Computed values

Formula	Space group	Case	Theory	Remark	E_f [eV per atom]	measured
trigonal Rb4GaNbF12	P-3m1	-	DFT (PBEsol)	-	-3.0	-
γ-TiCu	-	-	DFT (r2SCAN)	-	-0.1	formation enthalpy = -22.2 kJ/mol (powder, calorimetry)
trigonal AuCu3In4	P3m1	-	DFT (LDA)	doubtful: it includes the strain energy of another functional's geometry	0.1	-
rhombohedral MgPbSe2	R-3m	-	DFT (PBEsol)	-	-0.9	-
trigonal ordered Mg0.5Zn0.5O	P3m1	P3m1-ordered, unlike-pair fraction 17%	DFT (r2SCAN)	-	-2.2	-
trigonal SnMo2CGe2	P3m1	-	DFT (PBE)	-	0.5	-
hexagonal CdHgSbF	P-6m2	-	PBE+D3(BJ)	-	-0.6	-
monoclinic ZrTiS2Se2	Pm	-	DFT (LDA)	doubtful: it includes the strain energy of another functional's geometry	-1.5	-
trigonal CuInBr4	P3m1	-	PBE+D3(BJ)	-	-0.6	-
tetragonal Ba3TaRu2O9	P4/mmm	-	DFT (PBE)	not the ground state	-2.2	-
trigonal AuVTe2	P-3m1	-	DFT (PBE)	not the ground state	-0.1	-
orthorhombic FePtNi2	Pmma	-	DFT (PBEsol)	-	-0.1	-
SnSi5Ge6	Pmm2	-	DFT (PBEsol)	-	0.0	-
cubic CrH2	Fm-3m	-	MACE-MPA-0 (machine-learned potential)	not the ground state	0.0	-
GaInSb2	Ima2	-	PBE+D3	-	-0.1	-
monoclinic AgInGa2	C2/m	-	DFT (PBE)	-	0.0	-
orthorhombic LiLaPbP2	Pmmm	-	DFT (PBEsol)	-	-0.8	-
CdZnGe4O10	Amm2	-	rSCAN	doubtful: it includes the strain energy of another functional's geometry	-1.7	-
rhombohedral GeInSbTe4	R3m	-	rVV10	-	0.0	-
rhombohedral InAlNAs	R3m	-	MS2	-	-0.4	-
cubic AuO2	Fm-3m	-	MACE-MPA-0 (machine-learned potential)	doubtful: it includes the strain energy of another functional's geometry	0.3	-
rhombohedral GeMoCSn	R3m	-	rev-vdW-DF2	-	0.5	-
K2Sb2TiS6	P-3	-	MACE-MPA-0 (machine-learned potential)	-	-0.9	-
Ga6N5P	Cm	-	DFT (PBE)	doubtful: it includes the strain energy of another functional's geometry	-0.3	-